Calculated properties

| crystal | symmetry | system | experimental value | theory | remark | result |
|---|---|---|---|---|---|---|
| BiIn$_3$ZnTe$_4$ | No. 1 | - | - | HSEsol | - | computed band gap 1.11 eV |
| Al$_7$Rh | No. 123 | - | - | r2SCAN meta-GGA | - | density 4.000 g/cm³; mean distance to the nearest neighbour 2.727 Å; lattice constant a 3.922 Å; lattice constant c 7.873 Å; mean distance from the Rh site to its 12 nearest neighbours 2.732 Å |
| RbScMgBr6 | P312 | - | - | DFT (PBEsol) | - | formation energy -1.82 eV per atom |
| monochlorosilane | No. 36 | under 4 GPa | - | HSE06+D3 | without LO-TO splitting | highest zone-center phonon 2369 cm⁻¹ |
| SnTaTi$_2$ | No. 123 | - | - | r²SCAN+rVV10 | - | formation energy -0.30 eV per atom |
| ordered In$_{0.75}$Ga$_{0.25}$Te$_{0.25}$S$_{0.75}$ | No. 6 | +1.5% (001) biaxial strain, out-of-plane dimension fixed | - | DFT (PBEsol) | - | lowest optical phonon at the zone centre (negative if imaginary) 39.89 cm⁻¹ |
| NiPtCaSi$_2$ | No. 119 | - | - | r2SCAN meta-GGA | - | density of states within about 0.2 eV of the Fermi level 0.541 states/eV per atom |
| CsRbLi4AsP | Pmm2 | - | - | r2SCAN meta-GGA | - | formation energy -0.68 eV per atom |
| Sn3Si5GeC3 | Cm | -1.5% biaxial strain in the (001) plane | - | r2SCAN meta-GGA | - | lowest optical phonon at the zone centre (negative if imaginary) 102.8 cm⁻¹ |
| CsCl-type AlPd | - | - | - | r2SCAN meta-GGA | without LO-TO splitting | highest zone-center phonon 237 cm⁻¹ |
| Mg2IrCu3 | R-3m | - | - | DFT (PBEsol) | - | phonon-limited resistivity at 300 K 13.3 μΩ cm |
| GaRhEu | No. 129 | - | - | PBEsol+SOC | - | magnetic moment 2.33 μB per atom |
| RhSrO$_6$I | No. 149 | - | - | DD-RSH-CAM | - | computed band gap 5.25 eV |
| double perovskite AlLiK$_2$H$_6$ | - | +0.8% biaxial strain parallel to (001) | - | PET-OMat-S (machine-learned potential) | - | energy relative to the unstrained cell 0.242 meV/atom; mean in-plane stress, positive in tension 0.378 GPa |
| Cu$_2$BaSi | No. 59 | at the lattice parameters of BaNi$_2$Si | - | optB88-vdW | - | density of states within about 0.2 eV of the Fermi level 0.402 states/eV per atom |
| CsCl-type ZnLu | - | - | volume = 21.27 Å³/atom (diffraction) | PET-OMAD-S (machine-learned potential) | - | volume 20.1 Å³ per atom |
| Bi$_2$CaO$_6$ | No. 162 | +1% (0001) biaxial strain, out-of-plane dimension fixed | - | r²SCAN+rVV10 | - | computed band gap 1.53 eV |
| Sc2AgP2O | C2/m | - | - | MACE-MPA-0 (machine-learned potential) | - | volume 16.3 Å³ per atom |
| Mo4MgGeC2 | P-6m2 | - | - | r2SCAN meta-GGA | - | resistivity from phonons at 300 K (in the basal plane) 25.33 μΩ cm; resistivity from phonons at 300 K (along c) 335.8 μΩ cm; electron-phonon coupling constant λ 0.629; electrons' mean free path at 300 K 3.586 nm |
| YRuAl | P-62m | - | - | PBEsol+DMFT | - | largest lasting moment of a d shell in the paramagnet 0.061 μB; largest instantaneous moment of a d shell 1.442 μB; mass enhancement of the quasiparticles 1.075 |
| GaCu$_2$Zn$_4$ | No. 139 | - | - | DFT (PBEsol) | - | lowest optical phonon at the zone centre (negative if imaginary) -56.98 cm⁻¹ |
| BeNaAs | No. 187 | - | - | r2SCAN meta-GGA | doubtful | electron effective mass 0.39 electron masses |
| GeSi$_5$ | No. 119 | - | - | DFT (PBEsol) | without LO-TO splitting | highest zone-center phonon 495 cm⁻¹ |
| Ga$_2$MgTe$_4$ | No. 82 | - | - | RS-DDH | - | computed band gap 2.08 eV |
| LaZnAuAg | R3m | - | - | SevenNet-l3i5 (machine-learned potential) | - | shear modulus (Hill average) 18.86 GPa; Young's modulus (Hill average) 52.00 GPa; elastic constant C11 118.8 GPa; elastic constant C12 66.88 GPa; elastic constant C13 56.80 GPa; elastic constant C33 73.27 GPa |
| ordered Mg$_{0.5}$Zn$_{0.5}$Pd | No. 123 | - | - | DFT (PBEsol) | - | elastic constant C13 118.1 GPa; elastic constant C33 143.9 GPa; elastic constant C44 80.49 GPa; Drude plasma energy (mean over directions) 6.801 eV; Drude plasma energy (in the basal plane) 6.020 eV; Drude plasma energy (along c) 8.141 eV |
| SrLaF5 | C2/c | - | - | r²SCAN+SOC | - | formation energy -4.33 eV per atom |
| TlCa$_2$IO$_6$ | No. 146 | - | - | LC-ωPBE | - | computed band gap 9.04 eV |
| FrRb2I3 | P-3m1 | - | - | r2SCAN meta-GGA | - | highest zone-centre vibration of the computed cell 88.02 cm⁻¹ |
| ordered Ga$_{0.5}$Al$_{0.5}$Te$_{0.5}$S$_{0.5}$ | No. 156 | -0.8% biaxial strain parallel to (0001) | - | DFT-LDA | - | computed smallest direct gap 0.801 eV |
| SnGaCuSe$_4$ | No. 82 | - | - | r²SCAN+D3(BJ) | - | computed smallest direct gap 0.794 eV |
| Ba3SrGa4Si4 | P-6m2 | - | - | HSE06 hybrid DFT | - | density of states within about 0.4 eV of the Fermi level 0.356 states/eV per atom |